Computed values

Formula & Space group & Method & Result & experimental value \\
\hline
rhombohedral LaGaO$_{3}$ & R-3c & HSE06 & calculated energy band gap 5.47 eV & LaGaO3 (Pnma): band gap = 4.4 eV \\
orthorhombic Sn$_{2}$TeSe & Ama2 & r²SCAN+rVV10 & theoretical density 6.10 g/cm³; cohesive energy E$_{c}$ 3.35 eV/atom & - \\